SevenNet-0 (machine-learned potential) run on Fe2CoNi (P4/mmm) finished: C44 = 83.17 GPa, ν_VRH = 0.383, longitudinal wave velocity of the polycrystalline aggregate = 5.329 km/s, speed of sound (shear waves, polycrystal) = 2.320 km/s, Debye temperature (elastic) = 346.7 K
SevenNet-0 (machine-learned potential) run on lithium niobate-type MgTiO3 (remark: without LO-TO splitting) finished: ω_max(Γ) = 749 cm^-1 [observed: MgTiO3 (R-3): highest zone-centre phonon 714 cm⁻¹ (powder, 293 K, Raman spectroscopy)]